Calculated properties

formula	space group	case	method	remark	magnetic moment [μB per atom]	lab value
Fe7Pd	Im-3m, No. 229	-	PBEsol+SOC	-	2.35	-
tetragonal MoO2	-	-	PBEsol	-	0.61	-
CsCuAlF6	C2, No. 5	-	PBEsol+SOC	-	0.11	-
GdCuMnGe2	I-4m2, No. 119	biaxially strained by -2.4% in the (100) plane	r²SCAN	-	2.17	-
MgMnCo2	P4/mmm	-2.25% biaxial strain in the (001) plane	TM	-	0.86	-
Ta2Ti2CN3	Pm, No. 6	-	r²SCAN	-	0.28	-
TaFe3Ni2	Fmm2, No. 42	-	LDA	-	1.18	-
MnZnGe	I4/mmm, No. 139	-	r²SCAN	-	0.79	-
MnPdNi2	P4/mmm, No. 123	-	PBEsol	-	1.18	-
VAu2	I4/mmm, No. 139	-	TPSS	not the ground state	0.63	-
Cr2InGaO6	Pm, No. 6	-	WC	-	0.60	-
Fe2P2O7	C2/m, No. 12	-	r2SCANh	-	0.73	-
FeCu4S4	I-42m, No. 121	[001] axis strained uniaxially by +3%	PBEsol+SOC	-	0.44	-
BaFe2O6	P-31m, No. 162	-	LAK	not the ground state	0.67	-
MnPt5	Cmmm, No. 65	-	SCAN+rVV10	-	0.86	-
TiSTe	P-6m2, No. 187	at the lattice parameters of MoSTe	r2SCAN+D3(BJ)+SOC	doubtful	0.11	-
CoPt4Ni	P4/mmm, No. 123	[100] axis strained uniaxially by +0.75%	HISS	-	0.76	-
CaCrF6	R-3m, No. 166	at the lattice parameters of SrCrF6	PBEsol+SOC	-	0.25	-
Sc3Co2Ni	P4/mmm, No. 123	-	HSE06	-	0.17	-
K2V2Br5Cl	Amm2	on the lattice of Rb2V2Br5Cl	BLYP+U	-	0.60	-
TiBiS2	P-6m2, No. 187	under +1.8% shear between [11-20] and [0001]	PBEsol	-	0.09	-
MgVCl6	R-3, No. 148	at the lattice parameters of MgCrCl6	PBEsol+U	-	0.12	-
TiFeCoSi	F-43m	+0.75% biaxial strain in the (001) plane	LAK	-	0.25	unstrained TiFeCoSi (F-43m): saturation moment per atom 0.3108 μB (magnetometry)
Mg3VO4	P2/c, No. 13	biaxially strained by -3.6% in the (100) plane	mTASK	-	0.00	-